crystal  space group  case  functional  remark  result  experiment
GaAlP2  P-4m2  -  PBE  -  formation energy from the elements -0.5 eV/atom  -
LiNiP2O7  C2  -  r2SCAN+rVV10  -  average DOS within approximately ±0.4 eV of the Fermi level 0.236 states/eV per atom; DOS spin polarization near E_F 19.49 %; maximum site-projected spin moment 0.979 Bohr magnetons  -
rhombohedral GeBi₂Te₄  R3̄m, #166  -  HSE06  -  calculated smallest valence-to-conduction band gap at the same k-point 0.869 eV  band gap 0.2 eV
In2Al5P6As  Cm  neutral Al vacancy (site 5 of 5), 42-atom cell  PBE  doubtful: the moment doesn't fit the electron count, so bands are partly filled on this k-mesh  net spin magnetization integrated over the cell 0.851 Bohr magnetons; maximum site-projected spin moment 0.042 Bohr magnetons  -
cubic Mg₃Pd  Pm3̄m, #221  -  PBE  -  calculated band gap E_g 0.0 eV  -
trigonal Pt₃S₂Se₄  P3m1, #156  V_Pt⁰ (site 2 of 3), 36-atom cell, from the pure elements  MACE-MPA-0 (machine-learned potential)  doubtful: it includes the strain energy of another functional's geometry  ΔE_f 2.0 eV  -
trigonal ordered Cd₀.₂₅Zn₀.₇₅O(112̄0)  P3m1, #156  4.9 Å film  r2SCAN  -  ionization potential 6.1 eV  -
ordered MoTe₁.₂₅Se₀.₇₅  -  sheet  HSE06  doubtful  ionization potential 5.4 eV  -